Computed values

With rev-vdW-DF2, we obtain for a sheet of Pb2SnGeS4 (Pm) (1 layer) a ΔE$_f$ of -0.47 eV per atom.
With DFT-PBEsol, we obtain for the (10-10) surface of LiCu2Cd (P63/mmc) (11.0 Å film) a work function of 4.18 eV.
As measured, YB2 (P6/mmm) has a volume of 11.98 Å³/atom (diffraction). Calculations on AlB2-type YB$_2$ (No. 191) with DFT-PBEsol yield a mean atomic volume of 11.8 Å³/atom.
Calculations on Ga$_2$In$_3$P$_3$As$_2$(010) (No. 8) (8.3 Å film) with HSE06@PBE yield a calculated lowest direct bandgap of 1.776 eV.
With DFT-PBE, we obtain for SnInSc$_6$C$_2$ (No. 225) (remark: doubtful) a density of states N(E) averaged over approximately E$_F$ ± 0.4 eV of 0.331 states/eV per atom.
Calculations on GaInTe$_2$(11$\bar{2}$0) (No. 166) (8.4 Å film) with SCAN yield a density of states N(E) averaged over approximately E$_F$ ± 0.2 eV of 0.351 states/eV per atom.
With RPBE, we obtain for a neutral Ga vacancy in zinc-blende GaAs (No. 216) (32-atom cell, As-rich) (remark: doubtful: it includes the strain energy of another functional's geometry) a defect formation energy of 2.07 eV.
Calculations on AlBNSb (No. 187) with PBE+D3(BJ) yield a mean atomic volume of 17.7 Å³/atom.
Experimentally, the (0001) surface of Ru (P63/mmc) has a work function of 5.4 eV ((0001) face). With DFT-PBE, we obtain for the (0001) surface of hcp Ru (P63/mmc) (8.5 Å film) a work function of 5.01 eV.
Calculations on a sheet of HfZr3Se4Te4 with DFT-PBEsol (remark: doubtful) yield a work function of 4.96 eV.
As measured, SiO2 (P3221) has a band gap of 9.0 eV (quartz, approximate). Calculations on α-quartz SiO$_2$ (No. 154) with HSE06@PBE yield a calculated width of the largest electronic gap close to E$_F$ of 7.878 eV and a calculated occupied-unoccupied gap of 7.878 eV.
Calculations on a neutral Si vacancy (9-fold site) in RuWSi (No. 157) (27-atom cell) with DFT-r2SCAN yield a mean outward NN displacement Δr around the defect of -0.144 Å and a largest displacement of a host atom of 0.393 Å.